Simulation summary

According to SCAN, InGaAsP (space group #25) has a calculated band gap of 0.60 eV.
According to DFT-PBE, ZnSnF6 (space group Pm) (-4.5% biaxial strain in the (100) plane, other dimensions held) has a calculated band gap of 2.01 eV.
At the GW (G₀W₀@PBE) level, YAl2BN4 (space group #156) shows a calculated band gap of 2.79 eV.
At the DFT-PBEsol level, InGa2Sb2As (space group #156) (+1% biaxial strain in the (11-20) plane) shows a calculated band gap of 0.00 eV.
In experiments on Cd2ZnSe3 (alloy, P63mc), the band gap is 1.99 eV (295 K, photoluminescence). At the DFT-PBE level, Cd2ZnSe3 (space group P3m1) shows a calculated band gap of 0.66 eV.
At the HSE06@PBE level, AlBN2 (space group #156) (-0.8% biaxial strain in the (0001) plane) shows a calculated band gap of 5.42 eV.
According to HSE06@PBE, rock-salt MgS (space group #225) (+1.5% biaxial strain in the (111) plane) has a calculated band gap of 3.70 eV.
As measured, GaP (P63mc) has a band gap of 2.19 eV (nanostructure, film, 10 K, photoluminescence excitation). According to DFT-PBE, wurtzite GaP (space group P63mc) (+1.5% biaxial strain in the (0001) plane, other dimensions held) has a calculated band gap of 1.08 eV.
According to DFT (LDA), ordered Sn0.125Si0.875 (space group #215) (remark: doubtful: the gap is so narrow that the bands may be crossed or inverted) has a calculated band gap of 0.13 eV.
Experimentally, CaCd2P2 (P-3m1) has a band gap of 1.58 eV (powder, photoluminescence). According to DFT-HSE06, CaCd2P2 (space group #164) has a calculated band gap of 1.66 eV.
In the lab, unstrained InP (cubic (-43m), F-43m) shows a band gap of 1.35 eV. According to GW (G₀W₀@PBEsol), ZB InP (+2% biaxial strain in the (001) plane, other dimensions held) has a calculated band gap of 0.86 eV.
At the GFN1-xTB (tight binding) level, ZrSi2N4 (space group #160) (+2.4% biaxial strain in the (0001) plane) (remark: doubtful: it relaxed to a cell whose proportions differ from the given one's by over 8%) shows a calculated band gap of 1.16 eV.